{"compound": "HgS", "system": "slab model of the (110) surface, about 10 Å thick, with selenium in place of the outermost sulfur", "method": "HSE06@PBE", "calculated Eg [eV]": 1.19}
{"compound": "Y2BiO2", "space_group": "I4/mmm", "method": "DFT-r2SCAN", "remark": "doubtful", "density of states within about 0.2 eV of the Fermi energy [states/eV per atom]": 0.116}
{"compound": "(112̄0)-oriented hexagonal FeTe surface", "space_group": "P6₃/mmc", "system": "film thickness 6.0 Å", "method": "DFT-r2SCAN", "remark": "doubtful: it includes the strain energy of another functional's geometry", "γ_surf [J/m^2]": 0.68}
{"compound": "HfTi2", "space_group": "P-6m2", "method": "PW91", "remark": "doubtful", "average electron speed at the Fermi level [10⁵ m/s]": 2.427}
{"compound": "ordered Hf₀.₂₅Ti₁.₇₅N", "space_group": "Amm2", "system": "neutral titanium vacancy (V_Ti) (site 3 of 4), 24-atom supercell, referenced to the pure elements", "method": "DFT-PBEsol", "defect formation enthalpy ΔHf [eV]": 4.17}
{"compound": "(110)-oriented CuRuTiW surface", "space_group": "P4mm", "system": "film thickness 4.4 Å", "method": "DFT-r2SCAN", "work function Φ [eV]": 4.12}
{"compound": "(010)-oriented ordered Ta₀.₅Nb₀.₅As₀.₅P₀.₅ surface", "space_group": "Imm2", "system": "film thickness 3.4 Å", "method": "DFT-PBEsol", "conduction band minimum below the vacuum level [eV]": 4.73}
{"compound": "Ge₂Pd₃PtSi₂", "space_group": "Pm", "method": "LAK", "density of states within about 0.4 eV of the Fermi energy [states/eV per atom]": 0.242}
{"compound": "Sb2SeTe2", "space_group": "R3m", "system": "sheet, 1 layer", "method": "PBE+D3(BJ)", "average nearest-neighbour interatomic distance [angstrom]": 2.942, "thickness t measured between outermost atomic centres [angstrom]": 7.278, "a [angstrom]": 4.151}
{"compound": "wurtzite AlAs", "space_group": "P63mc", "system": "(10-10) surface, 3.4 Å film", "method": "DFT (LDA)", "γ_surf [J/m^2]": 0.68}
{"compound": "C₅Ta₂Zr₃", "space_group": "R3̄m", "method": "PET-OMAD-S (machine-learned potential)", "lowest Γ-point phonon frequency excluding acoustic modes (imaginary reported as negative) [1/cm]": 84.34}
{"compound": "(0001)-oriented rhombohedral In₂O₃ surface", "system": "film thickness 7.3 Å", "method": "PBE+D3", "conduction band minimum below the vacuum level [eV]": 5.29, "lab value": "In2O3 (Ia-3): electron affinity 4.5 eV"}
{"compound": "Ni3PdPt2Si3", "space_group": "Amm2", "method": "SevenNet-l3i5 (machine-learned potential)", "highest Γ-point phonon frequency of the simulation cell [1/cm]": 400.6, "enthalpy of mixing ΔH_mix from the Amm2 end members Pd₄Pt₂Si₃ and Ni₄Pt₂Si₃ [meV/atom]": 65.22}
{"compound": "(001)-oriented Te₂Ti surface", "space_group": "Fd3̄m", "system": "film thickness 8.1 Å", "method": "DFT-PBE", "work function Φ [eV]": 4.92, "lab value": "Te2Ti (1T-CdI2 type, P-3m1): work function 5.5 eV ((001) face, very-low-energy electron diffraction)"}
{"compound": "ordered MgTe₀.₂₅S₀.₂₅Se₀.₅", "space_group": "I4̄2m", "method": "DFT-PBEsol", "harmonic average of the effective mass of holes over crystal directions [m₀]": 0.594, "Hill shear modulus [GPa]": 14.73, "Hill Young's modulus EH [GPa]": 40.01, "highest Γ-point phonon frequency of the simulation cell [1/cm]": 323.7, "enthalpy of mixing ΔH_mix from the P4̄m2 end members Mg₂SSe and Mg₂TeSe [meV/atom]": 0.865, "Poisson's ratio (Voigt–Reuss–Hill average)": 0.358}
{"compound": "ilmenite MgO₃Sn", "method": "SevenNet-0+D3(BJ) (machine-learned potential)", "heat of formation [eV/atom]": -2.23}